| formula | space group | case | theory | result | experiment |
|---|---|---|---|---|---|
| ordered FeSn0.5Si0.5 | P-6m2, #187 | - | WC | net moment 0.59 μB/atom | - |
| AlNbO6Pb2 | Pmm2, #25 | (001) in-plane biaxial strain of +0.75% | HSE06@PBE | theoretical band gap 2.58 eV | - |
| BiLi5O | F-43m, #216 | - | DFT (r2SCAN) | hole mass (harmonic mean over directions) 0.203 m_e | - |
| AsSe3Tl3 | R3m, #160 | - | GW (G0W0 from PBE) | theoretical band gap 1.38 eV | band gap 1.3 eV |
| CaO6PbSn2 | P4/mmm, #123 | - | AM05 | theoretical band gap 1.65 eV | - |
| InLiO | P4/mmm | - | revPBE+D3 | density of states within about 0.4 eV of the Fermi level 0.152 states/eV per atom | - |
| KAgB2H8 | P3m1 | - | DFT (PBEsol) | theoretical band gap 3.19 eV | - |
| marcasite-type As2Ru | Pnnm, #58 | -0.75% axial strain in the [010] direction | HSE06+D3(BJ)-ATM | theoretical band gap 0.96 eV | unstrained As2Ru (Pnnm): band gap 0.69 eV (powder, temperature-dependent resistivity) |